First-principles data

With r2SCAN, we obtain for C54 TiSi2 (Fddd) a volume of 14 Å³ per atom. When it is measured, the volume is 14.14 Å³/atom (diffraction). With GW (G0W0@PBE), we obtain for calcium peroxide (I4/mmm) a calculated smallest direct gap of 5.908 eV. With SevenNet-0 (machine-learned potential), we obtain for orthorhombic ZnGeN2 (Pna21) (-2.4% biaxial strain in the (010) plane) an energy relative to the unstrained cell of 12.41 meV/atom and a mean in-plane stress, positive in tension of -7.073 GPa. With PET-OMAD-S (machine-learned potential), we obtain for Mg$_3$La$_3$TlGa$_2$ (P$\bar{6}$) a formation energy of -0.5 eV per atom. Calculations on ScIn$_2$N$_3$ (Cmc2$_1$) (uniaxial [001] strain of -0.5%) with HSE06 yield a calculated smallest direct gap of 2.687 eV. With PBE+D3(BJ), we obtain for B2 MgLa a volume of 30 Å³ per atom. When it is measured, the volume is 31.05 Å³/atom (diffraction). With MACE-MPA-0 (machine-learned potential), we obtain for TaIrO4 (P21/c) a bulk modulus of 262 GPa. With HSE06@PBE, we obtain for MgCdZnO$_3$ (P3m1) (-3% biaxial strain parallel to (0001), zero out-of-plane strain) a calculated band gap of 3.0 eV.